Computed values

MoRu2Al in Fm-3m, on the lattice of NbRu2Al / DFT-PBE / DOS within ~0.2 eV of E<sub>F</sub> 1.036 states/eV per atom / avg. Fermi velocity v<sub>F</sub> 2.252 10⁵ m/s / Hill-averaged shear modulus G<sub>H</sub> 71.50 GPa / modulus of elasticity (Hill average) 192.5 GPa / elastic constant C<sub>11</sub> 271.1 GPa / elastic constant C<sub>12</sub> 176.9 GPa
cubic Na<sub>2</sub>OsBr<sub>6</sub> in #225 / WC / DOS within ~0.2 eV of E<sub>F</sub> 0.493 states/eV per atom / near-E<sub>F</sub> spin polarization -83.76 % / maximum atom-resolved spin moment 1.147 μB
orthorhombic TiMo<sub>3</sub>Ru<sub>4</sub> in #65, with the lattice vectors of TiNb<sub>3</sub>Ru<sub>4</sub> / DFT-PBE / DOS within ~0.2 eV of E<sub>F</sub> 0.732 states/eV per atom
tetragonal IrCo<sub>4</sub> in #139 / PW91 / DOS within ~0.2 eV of E<sub>F</sub> 1.337 states/eV per atom / near-E<sub>F</sub> spin polarization -28.96 % / maximum atom-resolved spin moment 1.693 μB
MnFePt6 in P4/mmm, +1.6% biaxial strain in the (100) plane / DFT-PBEsol / DOS within ~0.2 eV of E<sub>F</sub> 0.852 states/eV per atom / near-E<sub>F</sub> spin polarization 0.66 % / maximum atom-resolved spin moment 3.764 μB / strain energy 6.876 meV per atom / mean biaxial stress (tension positive) 4.548 GPa
SnGe7 in R3m, +3% biaxial strain in the (0001) plane, other dimensions held / DFT-PBE / DOS within ~0.2 eV of E<sub>F</sub> 0.080 states/eV per atom / strain energy 18.06 meV per atom / mean biaxial stress (tension positive) 3.429 GPa
trigonal Ge<sub>2</sub>Al<sub>2</sub>Te<sub>5</sub> in #164, with the lattice vectors of Ge<sub>2</sub>Ga<sub>2</sub>Te<sub>5</sub> / rev-vdW-DF2 (remark: doubtful) / DOS within ~0.2 eV of E<sub>F</sub> 0.125 states/eV per atom
monoclinic CuZr in #8 / DFT-PBE / DOS within ~0.2 eV of E<sub>F</sub> 1.025 states/eV per atom / relative energy E<sub>rel</sub> vs. the CsCl-type polymorph -13.83 meV per atom
hexagonal TaVN<sub>2</sub> in #187, 6 GPa / DFT (LDA) / DOS within ~0.2 eV of E<sub>F</sub> 0.105 states/eV per atom
tetragonal Ti<sub>2</sub>Ga<sub>2</sub>SnGe in #99, (001) biaxial strain, ε = -2.4% / DFT-PBEsol / DOS within ~0.2 eV of E<sub>F</sub> 0.554 states/eV per atom / strain energy 12.62 meV per atom / mean biaxial stress (tension positive) -5.152 GPa
orthorhombic ordered NiGe<sub>0.5</sub>Si<sub>0.5</sub> in #26, (001) biaxial strain, ε = +1.5% / DFT (LDA) / DOS within ~0.2 eV of E<sub>F</sub> 0.287 states/eV per atom / strain energy 4.296 meV per atom / mean biaxial stress (tension positive) 3.960 GPa
tetragonal LaInBi in #109 / revPBE / DOS within ~0.2 eV of E<sub>F</sub> 0.541 states/eV per atom
tetragonal Ni<sub>2</sub>CsSe<sub>2</sub> in #139 / DFT-PBE / DOS within ~0.2 eV of E<sub>F</sub> 1.142 states/eV per atom / near-E<sub>F</sub> spin polarization -16.49 % / maximum atom-resolved spin moment 0.475 μB / intraband plasma frequency ω<sub>p</sub> (isotropic average) 3.021 eV / ω<sub>p</sub> (basal plane) 3.573 eV / c-axis unscreened plasma energy 1.359 eV
tetragonal CuGaBTe<sub>4</sub> in #82, uniaxially strained by -3% along [001] / AM05 / DOS within ~0.2 eV of E<sub>F</sub> 0.409 states/eV per atom / strain energy 3.255 meV per atom / tension-positive uniaxial stress -1.135 GPa
rhombohedral Pd<sub>3</sub>Cu<sub>3</sub>Sn<sub>2</sub> in #166, with the lattice vectors of Co<sub>3</sub>Cu<sub>3</sub>Sn<sub>2</sub> / PW91 / DOS within ~0.2 eV of E<sub>F</sub> 0.275 states/eV per atom
hexagonal Ni<sub>4</sub>AlSi in #187, with the lattice vectors of Ni<sub>4</sub>InSi / DFT-PBEsol / DOS within ~0.2 eV of E<sub>F</sub> 0.585 states/eV per atom
AuCu in Amm2 / WC / DOS within ~0.2 eV of E<sub>F</sub> 0.256 states/eV per atom / avg. Fermi velocity v<sub>F</sub> 11.55 10⁵ m/s
orthorhombic YAlSi in #63 / DFT-PBEsol / DOS within ~0.2 eV of E<sub>F</sub> 0.281 states/eV per atom
tetragonal CoNi<sub>2</sub>Ge<sub>6</sub> in #139, with the lattice vectors of CoNi<sub>2</sub>Si<sub>6</sub> / WC+SOC / DOS within ~0.2 eV of E<sub>F</sub> 0.253 states/eV per atom
tetragonal CaCo<sub>2</sub>As<sub>2</sub> in #139 / DFT-PBEsol / DOS within ~0.2 eV of E<sub>F</sub> 0.579 states/eV per atom / near-E<sub>F</sub> spin polarization 23.31 % / maximum atom-resolved spin moment 0.625 μB [observed: ordered moment 0.37 μB (for Co, 10 K, saturation magnetisation)]
hexagonal TaNbVN<sub>3</sub> in #174, (0001) biaxial strain, ε = -4.5% / DFT-PBE (remark: doubtful: the k-mesh, or the interpolation on it, may be too coarse) / DOS within ~0.2 eV of E<sub>F</sub> 0.196 states/eV per atom
tetragonal vanadium dioxide (VO<sub>2</sub>) in #136, with the lattice vectors of NbO<sub>2</sub> / DFT-PBE / DOS within ~0.2 eV of E<sub>F</sub> 0.639 states/eV per atom / near-E<sub>F</sub> spin polarization 99.71 % / maximum atom-resolved spin moment 1.119 μB
fcc copper / rSCAN / DOS within ~0.2 eV of E<sub>F</sub> 0.280 states/eV per atom / avg. Fermi velocity v<sub>F</sub> 11.61 10⁵ m/s
CsCl-type HfRu / DFT-PBE / DOS within ~0.2 eV of E<sub>F</sub> 0.215 states/eV per atom / avg. Fermi velocity v<sub>F</sub> 6.681 10⁵ m/s / intraband plasma frequency ω<sub>p</sub> (isotropic average) 4.457 eV / directionally averaged resistivity–mean free path product 20.35 10⁻¹⁶ Ω m²
CoFe in Imma / DFT-PBE / DOS within ~0.2 eV of E<sub>F</sub> 0.619 states/eV per atom / avg. Fermi velocity v<sub>F</sub> 4.140 10⁵ m/s / near-E<sub>F</sub> spin polarization -54.09 % / maximum atom-resolved spin moment 2.736 μB [observed: CoFe (Pm-3m): ordered moment 2.9 μB (for Fe, ordered alloy, neutron diffraction and magnetometer)]
cubic Zr<sub>6</sub>NiZn in #200 / DFT-PBEsol / DOS within ~0.2 eV of E<sub>F</sub> 1.288 states/eV per atom
rhombohedral ordered Sn<sub>0.125</sub>Ge<sub>0.625</sub>Si<sub>0.25</sub> in #160, (0001) biaxial strain, ε = -1.5% / DFT-r2SCAN / DOS within ~0.2 eV of E<sub>F</sub> 0.047 states/eV per atom
rhombohedral Mo<sub>2</sub>CB in #166 / SCAN / DOS within ~0.2 eV of E<sub>F</sub> 0.371 states/eV per atom / avg. Fermi velocity v<sub>F</sub> 4.149 10⁵ m/s
CsCl-type YCu, 3 GPa / SCAN / DOS within ~0.2 eV of E<sub>F</sub> 0.530 states/eV per atom / avg. Fermi velocity v<sub>F</sub> 6.499 10⁵ m/s
LiCdH2 in P4/mmm, at 5 GPa / DFT-PBEsol / DOS within ~0.2 eV of E<sub>F</sub> 0.158 states/eV per atom / avg. Fermi velocity v<sub>F</sub> 9.696 10⁵ m/s
TiVMn2B2 in Fmm2, +4.5% shear strain between [010] and [100] / DFT-PBEsol / DOS within ~0.2 eV of E<sub>F</sub> 0.848 states/eV per atom / near-E<sub>F</sub> spin polarization 8.80 % / maximum atom-resolved spin moment 0.319 μB / strain energy 14.45 meV per atom / shear stress 10.58 GPa
trigonal SnSi<sub>3</sub>C<sub>2</sub>Ge<sub>2</sub> in #156 / DFT (LDA) / DOS within ~0.2 eV of E<sub>F</sub> 0.196 states/eV per atom